DFT results

At the PBEsol level, MnAl (P4/mmm) ([110] axis strained uniaxially by +1.5%) shows a magnetic moment of 1.13 μB/atom.
At the HSE06+D3 level, 4H-GaSe shows a lattice constant a of 3.763 Å, a lattice constant c of 32.86 Å, a density of 4.903 g/cm³, a mean distance to the nearest neighbour of 2.454 Å, a shortest distance from Se to its first shell of neighbours of 2.458 Å and a longest distance from Se to its first shell of neighbours of 2.459 Å. In experiments on GaSe (P63mc), a = 3.755, c = 31.99 Å (4-layer polytype, crystal structure determination). In experiments on GaSe (phase not stated), the density is 5.03 g/cm³ (298 K).
At the HSE06 level, CrAsSiO (Pmmn) (uudd state) shows a magnetic moment of 0.00 μB/atom.
At the PBEsol level, InBP2 (P3m1) shows a volume of 17.7 Å³/atom.